Simulation summary

We ran DFT (LDA) on a Nb_W center in orthorhombic Zr3WN6 (Cmc2_1, No. 36) (1 in 4) and found that its calculated widest gap near the Fermi level is 1.553 eV and its calculated gap between filled and empty levels is 0.000 eV.
When a slab model of the (110) surface of ZrCu2In (about 9 Å thick) is calculated with DFT-PBEsol, the calculated band gap is 0.00 eV.
We ran DFT (r2SCAN) on a Mn_Co center in tetragonal Cr2Rh9Co (P4/mmm, No. 123) (1 in 4) and found that its substitution energy is -1.23 eV.
When a (100)-oriented surface of orthorhombic Ti2BN (Cmcm, No. 63) (4.7 Å film) is calculated with DFT-PBEsol, the work function is 3.77 eV.
When an ultrathin sheet of orthorhombic Hf2SSe3 (Pmn2_1, No. 31) (2 layers) is calculated with DFT (LDA), the mean electron mass is 0.33 electron masses.
We ran DFT (r2SCAN) on a B_P center (site 4 of 4) in black zinc diphosphide (1 in 16) and found that its lattice constant a is 8.849 Å, its lattice constant b is 7.233 Å, its lattice constant c is 7.328 Å, its mean distance from the doped site to its 4 nearest neighbours is 2.097 Å and its change in volume per atom is -2.622 %.
When monoclinic Co2Pt2Ni3 (C2/m, No. 12) is calculated with hybrid DFT (HSE06), the net moment is 1.07 μB per atom.
When a neutral Mo vacancy in MoRh2 (Cmcm) (36-atom cell, Rh-rich) is calculated with hybrid DFT (HSE06) (remark: doubtful: it includes the strain energy of another functional's geometry), the defect formation energy is 3.07 eV.
We ran r²SCAN0 on a Cd_Hg center in stannite Cu2HgSnS4 (1 in 4) and found that its calculated widest gap near the Fermi level is 1.575 eV and its calculated gap between filled and empty levels is 1.575 eV. Experimentally, undoped Cu2HgSnS4 (I-42m) has a band gap of 0.83 eV (powder, UV/Vis/NIR diffuse reflectance).
When a Pb_Ge center in tetragonal Zr3GeO8 (I-42m, No. 121) (1 in 4) is calculated with DFT (r2SCAN), the substitution energy is 3.68 eV.
When a Pt_Pd center in orthorhombic Cs2PdS2 (Cmc2_1, No. 36) (25% Pt) is calculated with BLYP, the calculated widest gap near the Fermi level is 0.952 eV and the calculated gap between filled and empty levels is 0.952 eV.
When a W_In center in cubic PdIn (Pm-3m, No. 221) (1 in 16) is calculated with SevenNet-0 (machine-learned potential), the substitution energy is 2.18 eV.